Simulation summary

Compound, Symmetry, Case, Theory, Remark, Result, measured
SrHf3N4, #194, "As_N center (6-fold site), site fraction 1/24", HSE, doubtful: it includes the strain energy of another functional's geometry, substitution energy 4.0 eV, -
Ag5F3Br2, #12, -, GGA-PBEsol, -, bulk modulus 52 GPa, -
As2OS2, #1, "2D form, 2L", r2SCAN+rVV10, -, ionization energy 5.8 eV, -
CaPtPdGa5, Imm2, "(010) surface, 11.0 Å film", GGA-PBEsol, -, surface energy 1.1 J/m², -
Mg3Cd5Se8, Pm, "neutral Se vacancy (site 1 of 6), 32-atom cell", MN15, -, calculated widest gap near the Fermi level 3.876 eV; calculated gap between filled and empty levels 3.876 eV, -
scheelite-type YVO4, #88, "La_V center, site fraction 1/4", r2SCAN0, -, calculated gap between filled and empty levels 3.127 eV; net spin moment of the cell 2 μB; largest spin moment on one atom 0.593 μB, -
LaBrI2, -, sheet, r2SCAN+rVV10, -, electron affinity 3.6 eV, -
orthorhombic GeS, #62, "2D form, 4L", r2SCAN+rVV10, -, calculated smallest direct gap 1.423 eV, "bulk GeS (Pnma): smallest direct gap 1.6 eV (single crystal, room-temperature absorption)"
UIrSn, #189, -, GGA-PBEsol, -, volume 20 Å³ per atom, -
In2S3, #167, "Ir_In center, site fraction 1/12", BLYP, -, calculated widest gap near the Fermi level 0.222 eV; calculated gap between filled and empty levels 0.222 eV, "undoped In2S3 (β, I41/amd): band gap 2.0 eV (direct)"
Y2Se3(0001), #167, 9.6 Å thick film, DFT-LDA, doubtful: it includes the strain energy of another functional's geometry, surface energy 0.2 J/m², -
Hf3Sc3Ru4Ni2, #139, -, vdW-DF2, -, formation energy -0.7 eV per atom, -
B2 PdCu, -, "Ir_Pd center, site fraction 1/16", MACE-MPA-0 (machine-learned potential), -, substitution energy 1.1 eV, -
Sc3Cu4Si2(10-10), #189, 16.4 Å thick film, r²SCAN, -, work function 3.5 eV, -
ZnSiO3, Ibam, "Sn substituting for Zn, 1 in 8", r²SCAN, doubtful: it includes the strain energy of another functional's geometry, substitution energy 1.7 eV, -
Rb2CaZn2S4, C2/m, -, r²SCAN, -, electron effective mass 0.30 electron masses, -
Ti2Al(100), #62, 10.2 Å thick film, DFT-LDA, -, calculated band gap 0.0 eV, -
CdSnPAs, P1, "neutral P vacancy, 32-atom cell", r²SCAN, -, mean outward shift of the defect site's first shell of neighbours 0.048 Å; largest shift of a host atom 0.455 Å, -
Cs2CeCl6, Fm-3m, "(111) surface, 18.3 Å film", GGA-PBEsol, -, surface energy 0.0 J/m², -
Ir3InAl2, #123, "Ga_In center, site fraction 1/4", GGA-PBEsol, -, density of states within about 0.4 eV of the Fermi level 0.245 states/eV per atom, -
VSnS4, #31, "2D form, 1 monolayer", HISS, -, largest spin moment on one atom 1.065 μB, -
Ti2NiAl3, -, "(10-10) film, about 9 Å thick (on the ordered crystal's own axes)", HSE, -, density of states within about 0.2 eV of the Fermi level 0.341 states/eV per atom; spin polarisation near the Fermi level -28.89 %; largest spin moment on one atom 1.181 μB, -
MgCd2Zn3Te6, #6, -, DD-r2SCANH, -, calculated widest gap near the Fermi level 2.237 eV; calculated gap between filled and empty levels 2.237 eV, -
ScGe(001), #62, 5.4 Å thick film, GGA-PBEsol, -, density of states within about 0.2 eV of the Fermi level 0.960 states/eV per atom, -
Sc2Sb2Se3Te3, #8, -, DFT-LDA, -, hole mass (harmonic mean over directions) 0.242 m_e, -
KCrS2(10-10), #164, 12.4 Å thick film, DFT-LDA, -, largest spin moment on one atom 2.934 μB, -
Ge10Sn3SiC2, #8, -, PET-MAD-S 1.6 (machine-learned potential), -, formation energy 0.3 eV per atom, -
Cu2NiAsS4, #121, "Cd_Ni center, site fraction 1/4", r²SCAN, -, density of states within about 0.4 eV of the Fermi level 0.444 states/eV per atom, -
AgSbS2, #13, -, r²SCAN, -, electron effective mass 0.29 electron masses, -
MgSc5Se6(010), #12, 11.5 Å thick film, r2SCAN+D3(BJ)-ATM, doubtful: it includes the strain energy of another functional's geometry, surface energy 1.1 J/m², -
AlB2-type ScB2(10-11), -, 12.8 Å thick film, GGA-PBEsol, -, surface energy 2.6 J/m², -
FeB4(10-10), #194, 7.4 Å thick film, r²SCAN, -, mean distance to the nearest neighbour 1.761 Å; distance between the film's outermost nuclei 5.728 Å; shortest distance between two atoms 1.668 Å, -